First-principles data

Y2WMoGe2C (Cm)
functional: MGGAC
calculated energy gap: 0.00 eV

cubic YOH (F-43m)
functional: PBEsol+U+SOC
directionally averaged hole effective mass (harmonic mean): 1.716 m_0

H1 Li1 Se1 Zn1 (R-3m)
functional: PBEsol0
calculated E_g^dir: 3.973 eV

Ag1 Se4 Si1 Tl1 (I-4)
functional: DFT-PBEsol
formation energy per atom: -0.28 eV per atom

F6 In1 Tl1 (R-3)
functional: DFT-PBEsol
formation energy per atom: -2.15 eV per atom

Hf7 O16 Pb2 (R-3), under +3.6% shear between [1-100] and [0001]
functional: PET-MAD-S 1.6 (machine-learned potential)
strain-induced change in total energy: 4.715 meV/atom
shear stress component: 3.331 GPa

ordered Sn₀.₅Ge₂Si₀.₅N₄ (Pm)
functional: mBJ
remark: doubtful
directionally averaged hole effective mass (harmonic mean): 8.961 m_0

orthorhombic FeSi₂, pressure: 6 GPa
functional: hybrid DFT (HSE06)
calculated energy gap: 1.73 eV
expt.: FeSi2 (Cmce) at ambient pressure: band gap = 0.88 eV (thermal gap extrapolated to 0 K, intrinsic resistivity)

Al6 Co4 Ir1 Ni1 (P4mm)
functional: SevenNet-l3i5 (machine-learned potential)
c44: 97.77 GPa
Voigt-Reuss-Hill Poisson ratio ν_VRH: 0.310
longitudinal acoustic velocity (polycrystalline average): 6.015 km/s
S-wave velocity of the polycrystalline material: 3.155 km/s
Debye temperature derived from elastic moduli: 458.4 K

Fe1 O6 Sc3 (R-3)
functional: DFT-PBEsol
remark: not the ground state
net spin moment: 0.50 μ_B/atom

Fe1 Hf4 Zn1 (P4/mmm)
functional: hybrid DFT (HSE06)
calculated energy gap: 0.00 eV

Cs1 Po1 (P6₃/mmc)
functional: DFT (r2SCAN)
formation energy per atom: -0.92 eV per atom

B1 Ga3 P4 (I-42m)
functional: PBEsol+D3(BJ)
mean atomic volume: 17.5 Å^3/atom

Ni1 Si3 Sr2 (P-62m)
functional: DFT-PBEsol
D(E) averaged from about 0.4 eV below to about 0.4 eV above E_F: 0.354 states/eV per atom

C₁₄H₁₂Br₄ (P-1), pressure: 1.5 GPa
functional: HSE06+D3
maximum first-shell bond length around hydrogen: 1.086 Å
ΔV/V_0: -10.41 %

Ga1 Na1 P1 (C2/m)
functional: PET-OMat-S (machine-learned potential)
mean atomic volume: 22.0 Å^3/atom

Ni3 O7 Zn1 (R-3)
functional: DFT (r2SCAN)
m_e*: 1.50 m_0

Fe4 Pd1 Pt1 (F-43m), parallel spin configuration
functional: hybrid DFT (HSE06)
highest spin magnetic moment among all atomic sites: 2.932 Bohr magnetons

ordered Zn₀.₈₇₅Hg₀.₁₂₅Se₀.₈₇₅Te₀.₁₂₅ (P3m1), fixed Cd₇HgSe₇Te cell
functional: DFT (r2SCAN)
mean distance to the closest neighbouring atom: 2.634 Å
mean distance between the zinc site and the 4 closest atoms: 2.670 Å

L12 UAl₃
functional: DFT-PBEsol
remark: not the ground state
lowest optical phonon frequency at Γ (imaginary shown as negative): 185.9 cm^-1

N8 Pb3 Si3 (P-6)
functional: DFT-PBEsol
Hill shear modulus: 51.14 GPa
modulus of elasticity (Hill average): 131.1 GPa
c11: 163.9 GPa
c12: 76.57 GPa
c13: 35.60 GPa
c33: 287.1 GPa

Cs2 Ir1 Na1 O6 (Fm-3m)
functional: hybrid DFT (HSE06)
calculated energy gap: 1.44 eV

alpha-Ta₂C (P-3m1), under +2.25% shear between [1-100] and [0001]
functional: MS2
Fermi velocity averaged over the Fermi surface: 4.299 10⁵ m/s

Xe (Im-3m), +1.2% shear strain between [001] and [110]
functional: DSH
calculated E_g^dir: 10.28 eV
expt.: unstrained Xe (Fm-3m): band gap = 9.28 eV (experimental value quoted from Haensel et al.)